Calculated properties

Calculations on Ga4ZnLiCo6 in I4/mmm (+0.5% biaxial strain in the (100) plane) with r²SCAN yield a c-axis lattice parameter of 16.94 Å, a calculated density of 8.556 g/cm³, a mean nearest-neighbor separation of 2.426 Å, a shortest center-to-vertex distance in the Li coordination polyhedron of 2.461 Å, a maximum distance from Li to its first-shell neighbors of 2.842 Å and a relative change in the (100) interplanar spacing of -0.294 %.

With PBEsol, we obtain for FeS in P-6m2 (at 3 GPa) (remark: not the ground state; doubtful) a c-axis lattice parameter of 2.915 Å.

With PBEsol, we obtain for Fe3B2 in P4/mbm (at 6 GPa) (remark: doubtful) a c-axis lattice parameter of 2.809 Å.

Calculations on Y4SeO2 in R-3m (+0.5% biaxial strain in the (11-20) plane) with r²SCAN yield a c-axis lattice parameter of 36.05 Å, a calculated density of 5.608 g/cm³, a mean nearest-neighbor separation of 2.496 Å, a shortest center-to-vertex distance in the O coordination polyhedron of 2.374 Å, a maximum distance from O to its first-shell neighbors of 2.578 Å and a relative change in the (11-20) interplanar spacing of -0.317 %.

With r²SCAN, we obtain for MAX-phase GaV2C (-1.2% biaxial strain in the (10-10) plane) a c-axis lattice parameter of 12.63 Å, a calculated density of 6.580 g/cm³, a mean nearest-neighbor separation of 2.164 Å, a shortest center-to-vertex distance in the V coordination polyhedron of 1.998 Å, a maximum distance from V to its first-shell neighbors of 2.014 Å and a relative change in the (10-10) interplanar spacing of 0.734 %. Measurements on unstrained GaV2C (MAX phase, P63/mmc) find a = 2.93, c = 12.84 Å. Measurements on unstrained GaV2C (P63/mmc) find a density of 6.39 g/cm³ (theoretical density from lattice parameters).

Calculations on MgSc2GeN4 in I-42m (-1.5% uniaxial strain along [100]) with HSE06 yield a c-axis lattice parameter of 9.265 Å, a calculated density of 3.837 g/cm³, a mean nearest-neighbor separation of 1.965 Å, a shortest center-to-vertex distance in the Ge coordination polyhedron of 1.881 Å, a maximum distance from Ge to its first-shell neighbors of 1.881 Å and an average lateral strain of 0.614 %.

Calculations on PoSe2 in R-3m (+2% uniaxial strain along [1-100]) with r2SCAN+rVV10 yield a c-axis lattice parameter of 37.05 Å, a calculated density of 6.830 g/cm³, a mean nearest-neighbor separation of 2.889 Å, a shortest center-to-vertex distance in the Se coordination polyhedron of 2.888 Å, a maximum distance from Se to its first-shell neighbors of 2.899 Å and an average lateral strain of -0.579 %.

With r²SCAN, we obtain for Sn3Au3CuAg in P3m1 (-3% biaxial strain in the (10-10) plane) a c-axis lattice parameter of 10.63 Å, a calculated density of 11.08 g/cm³, a mean nearest-neighbor separation of 2.683 Å, a shortest center-to-vertex distance in the Ag coordination polyhedron of 2.807 Å, a maximum distance from Ag to its first-shell neighbors of 2.826 Å and a relative change in the (10-10) interplanar spacing of 5.011 %.

Calculations on Mo4NbAl3 in P4/mmm (-1.5% biaxial strain in the (100) plane) with r²SCAN yield a c-axis lattice parameter of 5.669 Å, a calculated density of 7.522 g/cm³, a mean nearest-neighbor separation of 2.607 Å, a shortest center-to-vertex distance in the Al coordination polyhedron of 2.623 Å, a maximum distance from Al to its first-shell neighbors of 2.838 Å and a relative change in the (100) interplanar spacing of 0.761 %.

Calculations on Ni2Ge in P63/mmc (-1.6% uniaxial strain along [11-20]) with r²SCAN yield a c-axis lattice parameter of 5.038 Å, a calculated density of 9.161 g/cm³, a mean nearest-neighbor separation of 2.365 Å, a shortest center-to-vertex distance in the Ge coordination polyhedron of 2.288 Å, a maximum distance from Ge to its first-shell neighbors of 2.681 Å and an average lateral strain of 0.685 %. Experiment gives unstrained Ni2Ge (B8_1, P63/mmc) a = 3.934, c = 5.056 Å.

Calculations on CH7Ga3O in P-1 (at 1.5 GPa) with rVV10 (remark: doubtful) yield a c-axis lattice parameter of 8.339 Å.

With r²SCAN, we obtain for NaRhCl6 in R-3 (remark: doubtful) a c-axis lattice parameter of 16.37 Å.

With r2SCAN+D3(BJ), we obtain for CS2 in Cmce (at 0.5 GPa) (remark: doubtful) a c-axis lattice parameter of 9.115 Å. Experimentally, CS2 (Cmce) has a = 6.344, b = 5.524, c = 8.997 Å (single crystal, 143 K, single-crystal X-ray diffraction, on the paper's own axes).

With r2SCAN+rVV10, we obtain for pentaerythritol (C5H12O4) (remark: doubtful) a c-axis lattice parameter of 8.302 Å. As measured, it has a = 6.087, c = 8.496 Å (15 K, diffraction).

With r²SCAN, we obtain for AgCu2BiF8 in I-4 (-1.2% uniaxial strain along [110]) a c-axis lattice parameter of 10.34 Å, a calculated density of 6.190 g/cm³, a mean nearest-neighbor separation of 1.979 Å, a shortest center-to-vertex distance in the Cu coordination polyhedron of 1.903 Å, a maximum distance from Cu to its first-shell neighbors of 1.911 Å and an average lateral strain of 0.527 %.

With r²SCAN, we obtain for Sc4ZnAs4S in R3m (-1% uniaxial strain along [11-20]) a c-axis lattice parameter of 52.51 Å, a calculated density of 3.592 g/cm³, a mean nearest-neighbor separation of 2.540 Å, a shortest center-to-vertex distance in the As coordination polyhedron of 2.398 Å, a maximum distance from As to its first-shell neighbors of 2.658 Å and an average lateral strain of 0.374 %.